Simulation summary

Task: estimate the PET-OMat-S (machine-learned potential) result for IrSi4Ti3 (Pm, No. 6).
Answer: atomic volume 14.5 Å³/atom

Task: estimate the PET-OMat-S (machine-learned potential) result for CoPd3Ge2Si2 (Pm).
Answer: atomic volume 15.0 Å³/atom

Task: estimate the LDA result for PbSSeSn (Pmm2, No. 25).
Answer: atomic volume 25.5 Å³/atom

Task: estimate the PBEsol result for CoCu (P-6m2, No. 187) (-1.6% [11-20] uniaxial strain).
Answer: atomic volume 10.8 Å³/atom

Task: estimate the PBEsol result for Zn3STe2 (C222) (+2.4% biaxial strain in the (001) plane).
Answer: atomic volume 25.1 Å³/atom

Task: estimate the PBEsol result for betaII-Li3O4V (at 12 gigapascals).
Answer: atomic volume 8.8 Å³/atom
Measurements on Li3O4V (Pmn21) at ambient pressure find a volume of 10.65 Å³/atom (diffraction).

Q: What does r²SCAN give for stannite Cu2Se4SnZn ((100)-plane biaxial strain: +0.5%)?
A: The atomic volume is 23.2 Å³/atom.
Experimentally, unstrained Cu2Se4SnZn (I-42m) has a volume of 22.93 Å³/atom (diffraction).

Task: estimate the PBE result for N4NbTi2Zr (Cmmm, No. 65).
Answer: atomic volume 10.7 Å³/atom

Q: What does PBEsol give for BiLaO6Sc2 (R32, No. 155) (at 7.5 gigapascals)?
A: The atomic volume is 12.5 Å³/atom.

Task: estimate the SevenNet-0 (machine-learned potential) result for Mn5Pd3Pt2 (P2/m, No. 10).
Answer: atomic volume 15.2 Å³/atom

Q: What does Vashishta (force field) give for orthorhombic tridymite (O2Si) (C2221, No. 20)?
A: The atomic volume is 14.4 Å³/atom.
In the lab, it shows a volume of 15.08 Å³/atom (diffraction).

Q: What does PBE give for LiI (Fm-3m)?
A: The atomic volume is 27.6 Å³/atom.
Measurements on it find a volume of 27.00 Å³/atom (diffraction).

Q: What does PBEsol give for Ru3Co6Cu5 (P3m1) (-1% uniaxial strain along [0001])?
A: The atomic volume is 11.4 Å³/atom.

Q: What does PET-OMAD-S (machine-learned potential) give for PdSi (Pm-3m, No. 221)?
A: The atomic volume is 13.9 Å³/atom.
Experimentally, PdSi (Pnma) has a volume of 14.65 Å³/atom (diffraction).

Q: What does PET-OMAD-S (machine-learned potential) give for Zr2TlC (P63/mmc) (-1.5% biaxial strain in the (11-20) plane)?
A: The atomic volume is 17.6 Å³/atom.

Task: estimate the LDA result for GeSi7 (Pmm2, No. 25) (at 1 gigapascals).
Answer: atomic volume 19.6 Å³/atom

Task: estimate the r²SCAN result for AlBNP (Cm) (-0.5% uniaxial strain along [001]).
Answer: atomic volume 12.0 Å³/atom

Q: What does LDA give for Al2BiLaO6 (P42/mcm, No. 132)?
A: The atomic volume is 10.5 Å³/atom.

Task: estimate the GFN1-xTB (tight binding) result for ZrSe2 (P42/nmc).
Answer: atomic volume 23.8 Å³/atom

Task: estimate the PET-OMat-S (machine-learned potential) result for AlLi3SrTe4 (P-43m, No. 215) ((001)-plane biaxial strain: -1%).
Answer: atomic volume 31.5 Å³/atom

Task: estimate the PBE result for AlGa5N6 (Cm, No. 8).
Answer: atomic volume 11.6 Å³/atom

Task: estimate the SevenNet-0 (machine-learned potential) result for AlInSb2 (R3m).
Answer: atomic volume 33.2 Å³/atom

Task: estimate the PET-OMat-S (machine-learned potential) result for δ-Ni3Ta (-3.6% [001] uniaxial strain).
Answer: atomic volume 12.1 Å³/atom
In the lab, unstrained Ni3Ta (Pmmn) shows a volume of 12.34 Å³/atom (diffraction).

Task: estimate the SevenNet-0 (machine-learned potential) result for BiNbO6Sr2 (Amm2, No. 38).
Answer: atomic volume 24.3 Å³/atom